Calculated properties

MnZnSe2 in P3m1, -2.4% biaxial strain in the (11-20) plane, other dimensions held
functional: AM05
magnetic moment per atom: 1.25 μB per atom

Co2FeAl in No. 225
functional: PBE+D2
magnetic moment per atom: 1.24 μB per atom
measured: saturation moment per atom 1.3 μB (Heusler, polycrystal, 4.2 K, SQUID magnetometry)

Li3MnO3 in No. 136
functional: r2SCAN meta-GGA
magnetic moment per atom: 0.00 μB per atom

CuSn2ZnO4 in P4/nmm
functional: PBE+D3(BJ)
remark: doubtful
magnetic moment per atom: 0.04 μB per atom

NiFe in No. 12, uniaxial [010] strain of +3%, laterally clamped
functional: DFT (PBE)
magnetic moment per atom: 1.65 μB per atom
measured: unstrained Fe0.5Ni0.5 (alloy, Fm-3m): saturation moment per atom 1.65 μB (magnetisation)

HfZr2VTe8 in P3m1
functional: DFT-LDA
magnetic moment per atom: 0.11 μB per atom

TiVSe2Te2, sheet, +2% biaxial strain in its plane
functional: DFT (PBE)
magnetic moment per atom: 0.22 μB per atom

VPtSi in No. 216
functional: PW91
magnetic moment per atom: 0.33 μB per atom

Pb2TiVS6 in No. 25
functional: DFT-LDA
magnetic moment per atom: 0.09 μB per atom

NbVO4 in No. 31, uniaxial [010] strain of +2.25%, laterally clamped
functional: DFT (PBEsol)
magnetic moment per atom: 0.32 μB per atom

NbMnP in Pnma
functional: DFT (PBE)
magnetic moment per atom: 0.35 μB per atom

Na2FeO4 in No. 63, (001)-plane biaxial strain: -1.6%
functional: HSE06 hybrid DFT
magnetic moment per atom: 0.29 μB per atom

NiIn2O4 in I4/mmm, on the lattice of NiY2O4
functional: DFT (PBEsol)
magnetic moment per atom: 0.08 μB per atom

Fe2CoPt in Cmcm
functional: DFT (PBE)
magnetic moment per atom: 1.87 μB per atom

Ru2Ni in No. 225, cell parameters taken from Fe2Ni
functional: DFT (PBEsol)
magnetic moment per atom: 0.00 μB per atom

GdCr4Cu3O12 in Immm
functional: PBE+U
magnetic moment per atom: 0.35 μB per atom